Simulation summary

DFT-r2SCAN predicts that ZrSnS3Se (Cm) has a density of states within about 0.4 eV of the Fermi level of 0.119 states/eV per atom. DFT-PBEsol predicts that a neutral V$_{Se}$ center (site 1 of 2) in monoclinic Y$_2$Se$_3$ (C2/m, no. 12) (30-atom supercell, Y-rich conditions) has a formation energy of 0.80 eV. DFT-HSE06 predicts that the (110) surface of CoPt3 (Pmmm) (4.4 Å film) has a work function of 5.35 eV. DFT-PBEsol predicts that orthorhombic Ti$_2$As (Pnma, no. 62) has a density of states within about 0.4 eV of the Fermi level of 0.826 states/eV per atom. HISS+SOC predicts that orthorhombic CuInTe$_2$(100) surface (Pmn2$_1$, no. 31) (11.0 Å thin film) has a calculated smallest direct gap of 1.375 eV. As measured, bulk CuInTe2 (I-42d) has a band gap of 0.95 eV. PET-OMat-S (machine-learned potential) gives a Se$_{S}$ center (site 1 of 3) in monoclinic Ga$_4$TeS$_3$ (Cm, no. 8) (site fraction 1/12) (remark: doubtful: it includes the strain energy of another functional's geometry) a substitution energy of 0.04 eV. DFT-r2SCAN predicts that rhombohedral Cd$_3$Hg$_2$STe$_4$(11-20) surface (R3m, no. 160) (4.5 Å thin film) has an electron affinity of 3.50 eV. DFT-PBEsol predicts that the (101) surface of Au2In (I4/mcm) (6.8 Å film) has a work function of 4.61 eV. WC gives trigonal Ba$_3$Mn$_2$WO$_9$ (P-3m1, no. 164) a largest spin moment on one atom of 3.587 μB. HSE06+D3 gives a nanosheet of monoclinic Bi$_2$Sb$_2$S$_3$Te$_3$ (P2/m, no. 10) (thickness of 2 layers) a cleavage energy of 0.24 J/m². PET-OMat-S (machine-learned potential) predicts that Hf3ZrNi4Ga2Bi2 (C2) has a bulk modulus of 122 GPa. DFT-r2SCAN gives a Ba$_{Y}$ center in monoclinic YVOSe$_2$ (C2/m, no. 12) (site fraction 1/6) a lattice constant a of 11.57 Å, a lattice constant b of 3.767 Å, a lattice constant c of 8.505 Å, a mean distance from the doped site to its 3 nearest neighbours of 2.639 Å and a change in volume per atom of 2.714 %. DFT (LDA) gives monoclinic SrBiO$_2$Br(010) surface (P2$_1$/m, no. 11) (8.5 Å thin film) (remark: doubtful: it includes the strain energy of another functional's geometry) a surface energy of 0.57 J/m². DFT-r2SCAN gives Si substituting for Al (site 1 of 6) in Al2AsSb (Pm) (1 in 12) a substitution energy of 1.82 eV. PET-OMat-S (machine-learned potential) predicts that monoclinic Au$_3$Sn$_2$Ge$_2$(110) surface (C2/m, no. 12) (11.3 Å thin film) has a surface energy of 0.36 J/m². SevenNet-l3i5 (machine-learned potential) gives orthorhombic Ta$_5$Pd(100) surface (Cmmm, no. 65) (4.6 Å thin film) a surface energy of 1.48 J/m². DFT (LDA) predicts that monoclinic Sc$_4$STe$_5$(100) surface (C2/m, no. 12) (8.4 Å thin film) has a density of states within about 0.2 eV of the Fermi level of 0.258 states/eV per atom. DFT-PBEsol gives an Al$_{Sn}$ center in trigonal URuSn (P31m, no. 157) (site fraction 1/9) a density of states within about 0.4 eV of the Fermi level of 1.827 states/eV per atom, a spin polarisation near the Fermi level of 57.11 %, a net spin moment of the cell of 12.03 μB and a largest spin moment on one atom of 1.468 μB. PET-MAD-S 1.6 (machine-learned potential) predicts that tetragonal MgPt$_5$Ag$_2$(100) surface (I4/mmm, no. 139) (7.9 Å thin film) has a surface energy of 1.66 J/m². DFT-r2SCAN gives tetragonal RbCuFCl$_2$(100) surface (I4/mcm, no. 140) (3.6 Å thin film) a surface energy of 0.24 J/m². DFT-r2SCAN predicts that a Rb$_{Ba}$ center in trigonal BaYCu$_2$Ge$_2$ (P-3m1, no. 164) (site fraction 1/4) has a lattice constant a of 4.376 Å, a lattice constant c of 8.084 Å, a mean distance from the doped site to its 20 nearest neighbours of 3.871 Å and a change in volume per atom of 0.702 %. DFT-r2SCAN gives Rh substituting for Ir in Rb3IrO4 (I4/mmm) (1 in 4) a lattice constant a of 6.544 Å, a lattice constant c of 7.391 Å, a mean distance from the doped site to its 4 nearest neighbours of 1.863 Å and a change in volume per atom of -0.218 %. PBEsol+DMFT gives a Zn$_{Cu}$ center (site 2 of 2) in orthorhombic Rb$_2$Cu$_2$TiTe$_4$ (C222, no. 21) (site fraction 1/8) a largest lasting moment of a d shell in the paramagnet of 0.637 μB and a largest instantaneous moment of a d shell of 1.620 μB. PET-OMat-S+D3(BJ) (machine-learned potential) predicts that a neutral V$_{S}$ center (site 3 of 3) in trigonal TiSn$_3$S$_6$Se$_2$ (P-3m1, no. 164) (36-atom host supercell, chemical potentials taken from the elemental phases) has a formation energy of 1.60 eV.